DFT results

## MgCu2In2S5 [Cm], biaxial ε∥ = +4.5%, (010) plane
r²SCAN+D4 results
mean atomic volume: 22.5 Å3/atom

## ordered KAl0.5Ga0.5S2 [C2]
AK13 results
remark: doubtful
electron effective mass m*: 2.38 m₀

## BeTe [P4_2/mnm], +2% [110] uniaxial strain
PBEsol results
theoretical energy gap: 1.75 eV
experiment: unstrained BeTe (zinc blende, F-43m): band gap = 2.8 eV (300 K, indirect, optical reflection)

## Pd2Ni3In3 [P-62m]
PBEsol results
remark: without LO-TO splitting
highest optical phonon frequency at Γ: 248 cm⁻¹

## PtAu3 [P4/mmm]
PBEsol results
electronic density of states near the Fermi level (within about 0.2 eV): 0.400 states/eV per atom
average Fermi velocity: 8.330 10⁵ m/s

## ordered Ga0.75Al0.25P0.75Sb0.25 [R3m]
r2SCAN results
directionally averaged hole effective mass (harmonic mean): 0.210 m₀
highest Γ-point phonon frequency of the simulation cell: 405.8 cm⁻¹

## Ca2Pd2Sn [Immm]
r²SCAN+D3(BJ)-ATM results
mean atomic volume: 22.5 Å3/atom

## CsRhS2 [R-3m]
PET-MAD-S 1.6 (machine-learned potential) results
mean atomic volume: 22.4 Å3/atom

## Sr2PtH4 [I4/mmm], -2% biaxial strain in the (001) plane
optB88-vdW results
energy difference ΔE with respect to the unstrained lattice: 3.767 meV/atom
average in-plane stress (tensile positive): -2.087 GPa

## BaAuIn3 [I4mm]
r²SCAN-L results
theoretical energy gap: 0.00 eV

## HfSnSi2CGe3 [Cm]
PBEsol results
electronic density of states near the Fermi level (within about 0.2 eV): 0.250 states/eV per atom
Hill-averaged shear modulus GH: 37.87 GPa
isotropic Young's modulus in the Voigt–Reuss–Hill (VRH) scheme: 98.14 GPa
ν_VRH: 0.296
polycrystalline longitudinal sound velocity: 4.600 km/s
vt (polycrystal): 2.477 km/s

## CuAl3 [Pm-3n]
r2SCAN results
mean atomic volume: 14.8 Å3/atom

## Co2HfSi2 [I4/mmm], biaxial ε∥ = +2%, (110) plane
HSE06 results
remark: without LO-TO splitting
highest optical phonon frequency at Γ: 493 cm⁻¹

## AgCdScSe3 [Cm]
r2SCAN results
mean atomic volume: 28.1 Å3/atom

## TiCu2Pt [P4mm]
r2SCAN results
density: 11.30 g/cm^3
average distance from each atom to its closest neighbor: 2.570 angstrom
cell parameter a: 2.821 angstrom
length of lattice vector c: 6.833 angstrom
average of the 13 shortest interatomic distances from the Pt site: 2.766 angstrom

## B2NP [Pmc2_1], biaxial ε∥ = +1.2%, (001) plane
PBEsol results
mean atomic volume: 8.8 Å3/atom

## HfZrCO [R3m]
HSE06 results
theoretical energy gap: 0.00 eV

## In3GaN3Sb [Cm]
HSE06 results
remark: doubtful: it includes the strain energy of another functional's geometry
formation enthalpy: 0.24 eV atom⁻¹

## VInO2 [R-3m]
r2SCAN results
remark: without LO-TO splitting
highest optical phonon frequency at Γ: 510 cm⁻¹

## MgSn4Se5 [R-3m]
PBEsol results
lowest zone-center optical phonon frequency (negative if imaginary): 41.34 cm⁻¹

## Mg2Sc2Cu3Zn [P-4m2]
PBEsol results
mean atomic volume: 16.0 Å3/atom

## NbPtGa [F-43m]
PET-OMAD-S (machine-learned potential) results
remark: without LO-TO splitting
highest optical phonon frequency at Γ: 212 cm⁻¹

## Ba2Nb2O7 [C2/m]
PBEsol results
remark: without LO-TO splitting
highest optical phonon frequency at Γ: 883 cm⁻¹

## NiNO2F6 [Cmmm], at 1.5 GPa
r²SCAN+D3(BJ) results
b-axis length: 6.552 angstrom
length of lattice vector c: 5.385 angstrom
density: 3.318 g/cm^3
average distance from each atom to its closest neighbor: 1.559 angstrom
average of the 6 shortest interatomic distances from the Ni site: 1.751 angstrom

## CaLiAl [P-62m]
r2SCAN results
formation enthalpy: -0.06 eV atom⁻¹

## CsAgCdTe2 [I-4m2]
PBEsol results
directionally averaged hole effective mass (harmonic mean): 0.360 m₀
Hill-averaged shear modulus GH: 7.67 GPa
isotropic Young's modulus in the Voigt–Reuss–Hill (VRH) scheme: 20.75 GPa
C11: 52.97 GPa
C12: 9.53 GPa

## Nb4CuAl [I422]
PBEsol results
lowest zone-center optical phonon frequency (negative if imaginary): 101.5 cm⁻¹

## AuCu5Ga2 [I4/mmm]
PBEsol results
theoretical energy gap: 0.00 eV

## K2CrH5 [P4/mmm]
LDA results
remark: not the ground state; doubtful: it includes the strain energy of another functional's geometry
formation enthalpy: -0.16 eV atom⁻¹

## InAl3Ga3P4Sb3 [Cm], (001)-plane biaxial strain: +3%, cell clamped out of plane
DSH results
theoretical energy gap: 0.96 eV

## L12 Fe3Ga
LDA results
electronic density of states near the Fermi level (within about 0.2 eV): 0.657 states/eV per atom
average Fermi velocity: 2.608 10⁵ m/s
spin polarization around the Fermi energy: 7.69 %
largest local spin magnetic moment μ_spin: 2.243 Bohr magnetons
experiment: Fe3Ga (Fm-3m): ordered moment = 2.5 μB (for Fe)

## Ca2Mg2AsTe2Cl [Imm2]
LDA results
mean atomic volume: 26.1 Å3/atom